Computed values

Q: What does r2SCAN+rVV10 give for Ge3AsTe4 (space group Imm2)?
A: The calculated E_g is 0.00 eV.

Q: What does r²SCAN give for the (1 0 0) surface plane of spinel CuIn₅S₈?
A: The surface formation energy is 0.34 J/m2.

Task: estimate the r2SCAN+rVV10 result for Cu₂Zn₂Ge₃I₁₂ (space group No. 2).
Answer: ρ 5.14 g/cc, energy relative to the most stable decomposition products 10 meV per atom and atomization energy per atom 2.56 eV atom⁻¹

Task: estimate the r2SCAN+rVV10 result for the (0 0 1) surface plane of stannite Cu₂HgSiTe₄.
Answer: surface formation energy 0.45 J/m2

Q: What does r²SCAN give for ReCo₃Ge₅Te₃ (space group No. 7)?
A: The total magnetic moment per atom is 0.00 μ_B/atom.

Q: What does r2SCAN+U+rVV10 give for MnO(SO₄) (space group No. 15)?
A: The E_f is -1.50 eV atom⁻¹.

Q: What does r2SCAN+rVV10 give for BaBi₂V₄O₁₆ (space group No. 147)?
A: The calculated E_g is 1.84 eV.

Task: estimate the PBE0 result for calcium carbide-II (space group No. 15).
Answer: total magnetic moment per atom 0.00 μ_B/atom

Task: estimate the r2SCAN+rVV10 result for Ag₁₂Cd₅HfSn₅TcTe₁₂Se₁₂ (space group No. 5).
Answer: maximum atomic magnetic moment μ_max 3.15 μB, J_s 0.00 T and energy by which FM order is favored over the best competing order -12 meV per magnetic atom

Q: What does r²SCAN give for Nb₃Mo₃Tc (space group No. 62)?
A: The average volume per atom is 16.4 Å³ per atom.

Q: What does r²SCAN give for the (0001) surface plane of BiAlTeO₆ (space group No. 163)?
A: The ionization potential is 5.43 eV.

Task: estimate the r2SCAN+rVV10 result for Y₃O₃BrF₂ (space group No. 164).
Answer: total magnetic moment per atom 0.00 μ_B/atom

Q: What does r²SCAN give for the (1 0 3) surface plane of ThAl₂ (space group No. 141)?
A: The work function φ is 4.11 eV.

Task: estimate the r2SCAN+rVV10 result for chalcopyrite zinc germanium arsenide (space group No. 122).
Answer: calculated E_g 0.67 eV
In the lab, it shows a band gap of 1.15 eV.

Q: What does r2SCAN+U give for CsCoGeO₄ (space group No. 33)?
A: The average volume per atom is 18.0 Å³ per atom.

Q: What does r²SCAN give for Zr2FeAl3 (space group R-3m)?
A: The E_f is -0.50 eV atom⁻¹.

Task: estimate the HSE06 result for Ga3AlN4 (space group P-43m).
Answer: calculated E_g 3.63 eV
Experiment gives Ga3AlN4 (alloy, P63mc) a band gap of 3.95 eV (film, 106 nm, 300 K, spectroscopic ellipsometry).

Q: What does HSE06 give for In₈Ga₂₃IrO₄₈ (space group No. 1)?
A: The calculated band gap including spin-orbit coupling is 1.54 eV.

Q: What does HSE06 give for GdIn₂₃As₈Se₂₄ (space group No. 8)?
A: The calculated E_g is 0.89 eV.

Task: estimate the r²SCAN result for B3S4F (space group P3121).
Answer: total magnetic moment per atom 0.00 μ_B/atom

Q: What does r2SCANh give for La₁₆In₁₅IrO₄₈ (space group No. 2)?
A: The total magnetic moment per atom is 0.00 μ_B/atom.

Q: What does HSE06 give for Cu₂BeSiTe₄ (space group No. 7)?
A: The average volume per atom is 25.2 Å³ per atom.

Q: What does the study of adsorption in HSE06 (starting from r2SCAN's structures) give for the (11-21) surface plane of Tm₃Pd₂In₃ (space group No. 189) (remark: on one of two sides that nearly tie)?
A: The H adsorption energy (HSE06) is -0.66 eV, the CO adsorption energy (HSE06) is -0.96 eV and the HSE06 adsorption energy of H relative to that of CO is 0.30 eV.

Q: What does r2SCAN+rVV10 give for TaMo2Te5I (space group Pmmn) (remark: with spin-orbit coupling)?
A: The energy relative to the most stable decomposition products is 43 meV per atom.